First-principles data

With r2SCAN, we obtain for orthorhombic InGa2N3 (C222_1, #20) a V/N of 12.7 A^3/atom.
With PET-OMat-S (machine-learned potential), we obtain for PtAl4 (Ccce) a V/N of 17.8 A^3/atom.
Calculations on rhombohedral Ru4GeSi3 (R3, #146) (+2.4% uniaxial strain along [0001]) with PBEsol yield a V/N of 13.4 A^3/atom.
Calculations on hexagonal CrSi2 (P6_422, #181) (+2.4% uniaxial strain along [0001]) with r2SCAN yield a V/N of 11.7 A^3/atom. As measured, unstrained CrSi2 (P6422) has a volume of 12.02 Å³/atom (diffraction).
Calculations on triclinic Ag2Ga2SeS3 (P1, #1) (P1 order with 50% unlike pairs) with PBEsol yield a V/N of 22.2 A^3/atom.
With SevenNet-l3i5 (machine-learned potential), we obtain for hexagonal close-packed Ni a V/N of 10.8 A^3/atom. As measured, Ni (Fm-3m) has a volume of 10.94 Å³/atom (293 K, diffraction).
Calculations on LaYAl2O6 (Imm2) with MACE-MPA-0 (machine-learned potential) yield a V/N of 10.8 A^3/atom.
With r2SCAN, we obtain for monoclinic Zr2TiPdSi4 (Pm, #6) (-2.4% biaxial strain in the (010) plane) a V/N of 16.3 A^3/atom.
Calculations on tetragonal SnO2 (I4/m, #87) with SevenNet-0 (machine-learned potential) yield a V/N of 15.7 A^3/atom. Experiment gives SnO2 (P42/mnm) a volume of 11.97 Å³/atom (diffraction).
Calculations on body-centered cubic Nb with PBEsol yield a V/N of 17.5 A^3/atom. In experiments on Nb (Im-3m), the volume is 18.56 Å³/atom (diffraction).
Calculations on rhombohedral SmLa (R-3m, #166) with PET-OMat-S (machine-learned potential) yield a V/N of 35.4 A^3/atom.
With MACE-MPA-0 (machine-learned potential), we obtain for Ga3InO6 (Cm) a V/N of 11.9 A^3/atom.
With PBE, we obtain for AlGaF6 (R-3) a V/N of 12.0 A^3/atom.
With EAM (force field), we obtain for rhombohedral CoAg (R-3m, #166) a V/N of 14.3 A^3/atom.
Calculations on monoclinic Sn3GeSi2N8 (Pm, #6) (-3.6% biaxial strain in the (001) plane) with PET-MAD-S 1.6 (machine-learned potential) yield a V/N of 12.8 A^3/atom.
Calculations on wurtzite SiGe (P6_3mc, #186) with r2SCAN yield a V/N of 21.3 A^3/atom.